Benchmark for Er2Ti3Si4 (P41212)

Volume. Calculations give 17.55 Å³/atom with r2SCAN. In the lab it is 17.21 Å³/atom (diffraction).